rock-salt BaTe by PBE -> volume 44.1 Å³ per atom [experiment: volume 42.62 Å³/atom (diffraction)]
rock-salt NbC by PBE -> density of states within about 0.2 eV of the Fermi level 0.362 states/eV per atom, mean Fermi velocity 8.176 10⁵ m/s, Drude plasma energy (mean over directions) 7.581 eV, resistivity times mean free path, ρλ (mean over directions) 7.066 10⁻¹⁶ Ω m²
rock-salt TiC in Fm-3m, +0.8% biaxial strain in the (110) plane by PBEsol -> volume 10.0 Å³ per atom [experiment: unstrained TiC (Fm-3m): volume 10.13 Å³/atom (diffraction)]
NaNCO in R3m, -1.5% biaxial strain in the (0001) plane by r2SCAN -> strain normal to the (0001) plane 0.695 %